DFT results

| formula | symmetry | method | remark | result | observed |
|---|---|---|---|---|---|
| HfRh | Pm-3m, cubic | revTPSS | - | net magnetic moment μ 0.00 μB per atom | - |
| argyrodite-type Ag7AsS6 | - | B3LYP | - | calculated minimum direct band gap 1.83 eV | - |
| γ-TiAl | P4/mmm, tetragonal | r²SCAN | - | bulk modulus B_0 114 GPa | TiAl (γ, P4/mmm): bulk modulus 111 GPa |
| hcp Tb | P63/mmc | AM05 | - | mean atomic volume 30.8 Å³/atom | volume 32.13 Å³/atom (diffraction) |
| CdSiP2 | I-42d, tetragonal | RPBE | - | E_form -0.22 eV/atom | formation enthalpy -108.8 kJ/mol |
| tetragonal WSi2 | - | SCAN | - | shear modulus of a randomly oriented polycrystal 199 GPa; polycrystalline Young's modulus E 465 GPa; polycrystalline Poisson's ratio ν 0.170; elastic stiffness constant C11 454 GPa; elastic stiffness constant C12 118 GPa; elastic stiffness constant C13 99.6 GPa | shear modulus 204 GPa, Young's modulus 467.9 GPa, Poisson's ratio 0.15 (single crystal, ultrasonic pulse echo at room temperature), C11 442.8 GPa, C12 121.7 GPa, C13 81 GPa |
| monoclinic Ga2S3 | Cc, monoclinic | HSE06+D3 | - | E_form -0.81 eV/atom | formation enthalpy -516 kJ/mol (298 K, thermochemical tables) |
| ZnSeO3 | Pbca, orthorhombic | r²SCAN0 | - | calculated electronic band gap 6.96 eV | - |
| TlInP2Se6 | P-1 | r²SCAN+D3 | D3 may have made this false | unit cell dimension a 6.473 Å; b 7.602 Å; c lattice constant 12.193 Å; interaxial angle alpha 100.64 degrees; lattice parameter β 93.59 degrees; unit-cell parameter γ 113.27 degrees | - |
| SiB6 | Pm-3m, cubic | B3LYP | - | calculated electronic band gap 0.91 eV | SiB6 (Pnnm): band gap 0.5 eV (approximate) |
| CeNiC2 | Amm2, orthorhombic | vdW-DF-cx | - | mean atomic volume 12.7 Å³/atom | - |
| β-Ti3Au | Pm-3n, cubic | GGA-PBE | - | E_form -0.37 eV/atom | - |